Computed values

When orthorhombic Rb3KH4 [Cmmm] is calculated with DFT (r2SCAN), the volume is 26.0 Å³ per atom.

When Ga2Al2N3P [Cmm2] (+1% biaxial strain in the (001) plane) is calculated with DFT (r2SCAN), the volume is 13.1 Å³ per atom.

When tetragonal AgCuIn2S4 [I-4] is calculated with DFT-PBEsol, the volume is 22.2 Å³ per atom.

We ran DFT (r2SCAN) on B20 RhSi and found that its volume is 12.9 Å³ per atom. In experiments on RhSi (P21/c), the volume is 13.04 Å³/atom (diffraction).

We ran DFT (r2SCAN) on trigonal TiMoSi2C4 [P3m1] (under 16 GPa) and found that its volume is 10.9 Å³ per atom.

We ran MACE-MPA-0 (machine-learned potential) on monoclinic Ca4Ir3RhAg2 [Cm] and found that its volume is 21.9 Å³ per atom.

When hexagonal WMo2Se2Te4 [P-6m2] is calculated with r²SCAN+rVV10, the volume is 24.7 Å³ per atom.

When BiGaF6 [R-3] (-0.5% biaxial strain in the (11-20) plane) is calculated with DFT (r2SCAN), the volume is 14.4 Å³ per atom.

We ran DFT (r2SCAN) on rhombohedral GaAlO2 [R-3m] (under uniaxial strain of +1.2% in the [1-100] direction) and found that its volume is 10.4 Å³ per atom.

When orthorhombic Y2Co2In [Immm] is calculated with DFT-PBEsol, the volume is 19.1 Å³ per atom.

We ran hybrid DFT (HSE06) on orthorhombic Nb2Pd [Fmmm] (biaxially strained by -1% in the (100) plane) and found that its volume is 16.5 Å³ per atom.

When monoclinic BaPbSe3 [C2/m] is calculated with hybrid DFT (HSE06), the volume is 35.2 Å³ per atom.

We ran SCAN+rVV10 on cubic KTaO3 [Pm-3m] and found that its volume is 12.6 Å³ per atom. When it is measured, the volume is 12.69 Å³/atom (298 K, diffraction).

When trigonal In2Al4P3As3 [P3m1] is calculated with PET-OMAD-S (machine-learned potential), the volume is 23.3 Å³ per atom.

We ran DFT-PBEsol on wurtzite CdSe (biaxially strained by +2% in the (10-10) plane) and found that its volume is 28.6 Å³ per atom. Experiment gives unstrained CdSe (P63mc) a volume of 28.05 Å³/atom (diffraction).

We ran hybrid DFT (HSE06) on hexagonal LaRh2Zn3 [P6/mmm] and found that its volume is 17.7 Å³ per atom.